Simulation summary

| Crystal | Symmetry | Case | experiment | Functional | Remark | Result |
|---|---|---|---|---|---|---|
| Sc2AlN3 | P3m1 | - | - | PBEsol | - | density 3.397 g/cm³; mean distance to the nearest neighbour 1.990 Å; lattice constant a 3.305 Å; lattice constant c 8.211 Å; mean distance from the Sc site to its 4 nearest neighbours 2.067 Å |
| CaCN2 | R-3m | at 20 GPa | - | PBEsol | - | lowest optical phonon at the zone centre (negative if imaginary) 313.5 cm⁻¹ |
| rutile SnO2 | - | under biaxial strain of -1.6% in the (001) plane | unstrained SnO2 (P42/mnm): electron mass 0.3 m_e (density-of-states) | PBEsol | - | mean electron effective mass 0.18 electron masses |
| NbCo2Ga | P4/mmm | - | - | MACE-MPA-0 (machine-learned potential) | without LO-TO splitting | highest zone-center phonon frequency 216 cm⁻¹ |
| NbFeAs | F-43m | - | - | PBEsol | - | static dielectric constant 40.6 |
| chalcopyrite-type NaPN2 | - | under biaxial strain of +4.5% in the (001) plane | - | HSE06@PBE | - | calculated smallest direct gap 6.026 eV |
| wurtzite AlP | - | - | AlP (F-43m): bulk modulus 95 GPa | PBEsol | - | bulk modulus 87 GPa |
| zinc-blende SiC | - | uniaxial strain ∥ [111]: +4.5% | - | Vashishta (force field) | - | energy relative to the unstrained cell 21.77 meV/atom; uniaxial stress, positive in tension 15.45 GPa |
| CaCu2Si2 | I4/mmm | - | - | PBE | - | density of states within about 0.2 eV of the Fermi level 0.301 states/eV per atom |
| NiCu2In | F-43m | - | - | PBEsol | - | density 9.464 g/cm³; mean distance to the nearest neighbour 2.578 Å; lattice constant a 5.953 Å; mean distance from the In site to its 8 nearest neighbours 2.578 Å |
| TiRh2In | Fm-3m | constrained to the TiCu2In lattice | - | LDA | - | density of states within about 0.2 eV of the Fermi level 0.848 states/eV per atom; mean Fermi velocity 2.545 10⁵ m/s |
| ZrSiC2 | R3m | - | - | mBJ | - | mean electron effective mass 0.55 electron masses |
| Lu | P63/mmc | - | - | PBE | - | density of states within about 0.2 eV of the Fermi level 1.721 states/eV per atom; mean Fermi velocity 2.966 10⁵ m/s |
| InGaAlP3 | P3m1 | uniaxial strain ∥ [0001]: +2.4% | - | PBE | - | hole mass (harmonic mean over directions) 0.247 m_e |
| zinc-blende BP | F-43m | under biaxial strain of -1.2% in the (001) plane | unstrained BP (F-43m): thermal conductivity 490 W/(m K) (295 K, time-domain thermoreflectance), thermal conductivity 350 W/(m K) (300 K); unstrained BP (cubic, F-43m): thermal conductivity 500 W/(m K) (298 K) | PET-OMat-S (machine-learned potential) | - | mean lattice thermal conductivity at 300 K 464.0 W/(m K); lattice thermal conductivity across the c axis at 300 K 462.8 W/(m K); lattice thermal conductivity along the c axis at 300 K 466.5 W/(m K); mean lattice thermal conductivity at 300 K with a single isotope of each element 521.5 W/(m K) |
| HfZrB2 | P4/mmm | - | - | PBE | - | lowest optical phonon at the zone centre (negative if imaginary) 140.7 cm⁻¹ |
| CaZn3O4 | P-43m | - | - | rigid-ion Morse (force field) | - | lowest optical phonon at the zone centre (negative if imaginary) 154.2 cm⁻¹ |
| β-Sn | - | under biaxial strain of +1.6% in the (001) plane | unstrained Sn (I41/amd): volume 27.06 Å³/atom (298 K, diffraction) | r²SCAN | - | volume 28.0 Å³ per atom |
| In2AlNAs2 | I-4m2 | - | - | r²SCAN | - | formation energy -0.25 eV per atom |
| TiTaC2 | R-3m | - | - | PBEsol | - | volume 10.5 Å³ per atom |
| HfZr2NbN4 | P-6m2 | - | - | r²SCAN | - | lowest optical phonon at the zone centre (negative if imaginary) 102.1 cm⁻¹ |
| CsO | Immm | under biaxial strain of -1.2% in the (001) plane | - | r²SCAN | - | calculated band gap 2.19 eV |
| rock-salt HfC | Fm-3m | - | formation enthalpy -227 kJ/mol (298 K, combustion calorimetry) | PBEsol | - | formation energy -1.01 eV per atom |
| InAl2N3 | I-4m2 | under biaxial strain of -4.5% in the (001) plane | - | HSE06@PBE | - | calculated smallest direct gap 2.964 eV |